[GGA-PBEsol] Co7NiSi8 (R3), -1.5% (0001) biaxial strain: DOS within ~0.4 eV of EF = 0.292 states/eV per atom, strain energy = 6.951 meV/atom, mean in-plane normal stress in the tension-positive convention = -7.059 GPa
[WC] NbMo3N4 (P6_3mc), P = 5 GPa: DOS within ~0.4 eV of EF = 0.441 states/eV per atom
[DFT-LDA] NbReB4 (P-6m2): DOS within ~0.4 eV of EF = 0.295 states/eV per atom
[r2SCAN meta-GGA] VNb2TaO8 (Cmm2): DOS within ~0.4 eV of EF = 0.302 states/eV per atom, DOS spin polarization near EF = 69.24 %, largest local magnetic moment (spin contribution) = 2.306 μ_B
[GGA-PBE] SnMo3Te8 (Pmm2): DOS within ~0.4 eV of EF = 0.444 states/eV per atom
[PBE+D3(BJ)] Hf2VSnSe8 (P-3m1): DOS within ~0.4 eV of EF = 0.310 states/eV per atom, DOS spin polarization near EF = 58.15 %, largest local magnetic moment (spin contribution) = 1.354 μ_B
[GGA-PBE] bcc scandium: DOS within ~0.4 eV of EF = 2.261 states/eV per atom, G_VRH = 10.79 GPa, modulus of elasticity (Hill average) = 30.35 GPa, E − E_hcp = 104.2 meV/atom, Poisson's ratio νH in the Hill approximation = 0.406; vs experimental value: Sc (P63/mmc): Poisson's ratio 0.279 (polycrystal, 295 K); Sc (hexagonal, P63/mmc): shear modulus 29.1 GPa; Sc (α, hcp, P63/mmc): Young's modulus 75.2 GPa (300 K)
[GGA-PBE] MoAl2 (I41/amd): DOS within ~0.4 eV of EF = 0.786 states/eV per atom